Calculated properties

Compound, Symmetry, System, experimental value, Theory, Remark, Result
KAs3, I4/mcm, -, -, r²SCAN, doubtful: it relaxed to a cell whose proportions differ from the given one's by over 8%, static relative permittivity 10.7
ScInS2, P63/mmc, -, -, r²SCAN, -, V/N 22.5 Å^3/atom
VW7, P4/mmm, -, -, PET-OMAD-S (machine-learned potential), -, K_0 281 GPa
zincblende zinc sulfide, F-43m, -, volume 20.51 Å³/atom (diffraction), r2SCAN+D3(BJ), -, V/N 19.3 Å^3/atom
AgPN2, I-42d, at 12 GPa, -, GGA-PBEsol, -, V/N 10.3 Å^3/atom
LiNbOsSi, F-43m, -, -, DFT-LDA, -, longitudinal wave velocity of the polycrystalline aggregate 5.959 km s⁻¹; isotropic aggregate V_S 3.211 km s⁻¹; Debye characteristic temperature from elastic data 450.0 K
Ca2AgIn, P4/mmm, -, -, rev-vdW-DF2, doubtful, mean carrier speed at the Fermi energy 4.964 10⁵ m/s
graphite (carbon), P63/mmc, +2% uniaxial strain along [1-100], -, rVV10, -, total energy per atom referenced to zero strain 10.39 meV per atom; uniaxial stress σ (positive in tension) 19.53 GPa